According to DFT-r2SCAN, wurtzite GaN in P63mc, no. 186 (no spin) has an energy of formation of -0.65 eV per atom. When GaN (P63mc) is measured, the formation enthalpy is -160 kJ/mol, or -0.81 eV/atom (298 K, thermochemical tables).

According to G₀W₀@HSE06 with spin-orbit coupling, BiTlNa2 in Pmmn, no. 59 has an inversion energy by G0W0 (negative if inverted) of 1.18 eV and a margin of the class by G0W0 of 1.18 eV.

At the DFT-r2SCAN level, the CoFeAs4 (1 1 0) surface in P2/m, no. 10 shows a work function of 5.02 eV.

At the r²SCAN+U level, BaFe2(P2O7)2 in P-1 shows a density of 3.49 g/cm³ and an energy above competing phases of -32 meV/atom.